First-principles data

* NbTi3Si4 in #47: SevenNet-l3i5 (machine-learned potential) V/N 15.2 Å³ per atom
* WHf3Se2Te6 in #156: rev-vdW-DF2 V/N 27.7 Å³ per atom
* ordered GeS0.5Te0.5 in #6, ε_biax = -0.8% in the (100) plane: PET-OMat-S (machine-learned potential) E_strained − E_unstrained 0.474 meV atom⁻¹, mean in-plane normal stress in the tension-positive convention -0.325 GPa
* Re2O4Cl5 in #1: r2SCAN+rVV10 V/N 21.3 Å³ per atom [experiment: volume = 22.82 Å³/atom (diffraction)]